Volume: theory against experiment

### RbNa2B6O10Br (Pnma)
| source | value | notes |
|---|---|---|
| r2SCAN meta-GGA | 12.88 Å³/atom | calculated |
| expt. | 12.87 Å³/atom | 296 K, diffraction |

### Ba3YIr2O9 (P63/mmc)
| source | value | notes |
|---|---|---|
| r2SCAN meta-GGA | 14.54 Å³/atom | calculated |
| expt. | 14.62 Å³/atom | diffraction |

### C4H8CdF4MoN2O4 (P3221)
| source | value | notes |
|---|---|---|
| r2SCAN+rVV10 | 10.39 Å³/atom | calculated |
| expt. | 10.88 Å³/atom | 153 K, diffraction |

### rock-salt VO (Fm-3m)
| source | value | notes |
|---|---|---|
| HSE06 hybrid DFT | 9.85 Å³/atom | calculated |
| DFT (PBEsol) | 8.864 Å³/atom | calculated |
| r2SCAN meta-GGA | 9.084 Å³/atom | calculated |
| DFT (PBE) | 9.26 Å³/atom | calculated |
| PET-MAD-S 1.6 (machine-learned potential) | 9.023 Å³/atom | calculated |
| expt. | 8.57 Å³/atom | diffraction |
| expt. | 8.74 Å³/atom | diffraction |

### LiSrBO3 (P21/c)
| source | value | notes |
|---|---|---|
| DFT (PBE) | 12.14 Å³/atom | calculated |
| r2SCAN meta-GGA | 11.7 Å³/atom | calculated |
| vdW-DF-cx | 11.68 Å³/atom | calculated |
| DFT (PBEsol) | 11.62 Å³/atom | calculated |
| DFT-LDA | 11.03 Å³/atom | calculated |
| expt. | 11.64 Å³/atom | diffraction |

### Os2Si3 (Pbcn)
| source | value | notes |
|---|---|---|
| DFT (PBE) | 14.25 Å³/atom | calculated |
| DFT-LDA | 13.7 Å³/atom | calculated |
| HSE06 hybrid DFT | 13.81 Å³/atom | calculated |
| DFT (PBEsol) | 13.92 Å³/atom | calculated |
| PBE0 | 13.84 Å³/atom | calculated |
| expt. | 13.74 Å³/atom | diffraction |

### C6H16ClIN2Zn (C2/c)
| source | value | notes |
|---|---|---|
| r2SCAN+D3(BJ) | 10.55 Å³/atom | calculated |
| rVV10 | 10.5 Å³/atom | calculated |
| SevenNet-l3i5+D3(BJ) (machine-learned potential) | 10.14 Å³/atom | calculated |
| r2SCAN+D4 | 10.7 Å³/atom | calculated |
| expt. | 10.90 Å³/atom | 100 K, diffraction |

### LiUF5 (I41/a)
| source | value | notes |
|---|---|---|
| r2SCAN+U | 12.85 Å³/atom | calculated |
| r2SCAN+rVV10 | 12.64 Å³/atom | calculated |
| expt. | 12.95 Å³/atom | diffraction |
| expt. | 12.83 Å³/atom | 100 K, diffraction |